r2SCAN predicts that La$_{2}$ScN$_{3}$ [Cm, no. 8] has a computed band-gap energy of 0.06 eV. TASK gives Ca$_{2}$SnS$_{4}$ [P-4, no. 81] a computed band-gap energy of 3.08 eV. Experimentally, Ca2SnS4 (orthorhombic) has a band gap of 2.32 eV. DD-RSH-CAM predicts that calcium nitride [R32, no. 155] has a computed band-gap energy of 1.57 eV. In the lab, Ca3N2 (α, anti-bixbyite, Ia-3) shows a band gap of 1.55 eV. DD-r2SCANH with spin-orbit coupling gives Sc$_{2}$Zr$_{2}$O$_{7}$ [Amm2, no. 38] a computed band-gap energy of 5.54 eV. r2SCAN gives CoRhGe [Cmcm, no. 63] a computed band-gap energy of 0.00 eV. r2SCAN+U gives MnFe6In4TiO18 [P21212] a computed band-gap energy of 1.33 eV. r2SCAN gives Bi4IrO9 [R-3c] a computed band-gap energy of 0.55 eV. HSE06 predicts that N$_{3}$S$_{4}$Cl [Cmcm, no. 63] has a computed band-gap energy of 2.38 eV. QSGW predicts that Li$_{5}$MgAl$_{3}$TiF$_{20}$ [Cmm2, no. 35] has a computed band-gap energy of 11.32 eV. HSE06 gives Mn3YO5 [P3m1] a computed band-gap energy of 1.56 eV. HSE06 predicts that CsMn$_{2}$TeF$_{3}$ [I-4m2, no. 119] has a computed band-gap energy of 3.78 eV. HSE06 gives Mg$_{3}$(BO$_{3}$)(OH)$_{3}$ [P-6m2, no. 187] a computed band-gap energy of 4.48 eV. HSEsol predicts that Na$_{4}$Li$_{7}$Cu$_{3}$SnTe$_{9}$ [C222$_{1}$, no. 20] has a computed band-gap energy of 1.14 eV. HSE06 predicts that Be$_{7}$Si$_{2}$O$_{11}$ [P2$_{1}$, no. 4] has a computed band-gap energy of 8.06 eV. r2SCAN+rVV10 gives Sn$_{2}$WO$_{4}$ [P2$_{1}$/c, no. 14] a computed band-gap energy of 0.00 eV. r2SCAN+rVV10 gives YBiSnO6 [P2/c] a computed band-gap energy of 1.46 eV. HSE06 predicts that Li10Rh2H7 [P-3m1] has a computed band-gap energy of 0.00 eV. HSE06 predicts that SrCaRe2O6 [Pmc21] has a computed band-gap energy of 2.60 eV. HSE06 gives Mg3SbN [Pm-3m] a computed band-gap energy of 1.43 eV. In experiments on Mg3SbN (Pm-3m), the smallest direct gap is 1.3 eV (film, 295 K, optical absorption onset). r2SCAN+rVV10 predicts that Bi2ZrO5 [P21/c] has a computed band-gap energy of 2.00 eV. r2SCAN predicts that MnFe$_{6}$ [P-6m2, no. 187] has a computed band-gap energy of 0.00 eV. HSE06 gives molybdenum(III) oxide [P4/mbm, no. 127] a computed band-gap energy of 0.00 eV. r2SCAN+rVV10 predicts that lead monofluoride [R-3m, no. 166] has a computed band-gap energy of 0.00 eV. HSE06 predicts that palmierite-type barium phosphate has a computed band-gap energy of 7.07 eV.